* Ag2 I2 Te1 Zn1 (P3m1): r²SCAN+rVV10, averaged at 300 K mean hole mass 0.67 mₑ
* KAlSn (P63/mmc): r2SCAN net magnetic moment 0.00 μB/atom
* mercurous sulfate (C2): HSE06 theoretical band gap 3.34 eV
* 1T-rhodium ditelluride (P-3m1): r²SCAN, for the best-conducting or the mean polarisation energy of the lowest plasmon for the best-conducting or the mean polarisation 19.03 eV
* Ag1 Mo1 Nb1 O6 (P-421m): BEEF-vdW net magnetic moment 0.00 μB/atom
* Bi4 I2 Sr3 (I4/mmm): r2SCAN share of sunlight that a flat surface absorbs 37 %, plasmonic quality −ε1/ε2 at 633 nm 3.37, reflectance at 633 nm 70 %, transmittance of daylight through a film 10 nm thick 85 %, contrast of the reflectance between polarisations at 633 nm 68 points
* Li3Au3GeBi2 (Imm2): r²SCAN, for the best-conducting or the mean polarisation energy of the lowest plasmon for the best-conducting or the mean polarisation 2.67 eV
* Ca1 Te3 (P2), spin-paired calculation: r²SCAN+rVV10 volume 33.1 Å³/atom
* Be2 Cl6 Cs1 Li1 (P1): HSE06 theoretical band gap 7.59 eV
* lithium tetrachlorozincate (Fd-3m): r²SCAN+rVV10 net magnetic moment 0.00 μB/atom
* Be1 Cl1 I1 (Cmmm), temperature: 300, bands: hse06, carriers: holes, doping: 19: r²SCAN's bands fitted to HSE06's (with spin-orbit coupling) band gap of the bands used, in HSE06 with spin-orbit coupling 5.18 eV
* magnesium sulfide (P63/mmc): r²SCAN+rVV10 volume 20.9 Å³/atom; vs experiment: MgS (Fm-3m): volume = 17.61 Å³/atom (diffraction)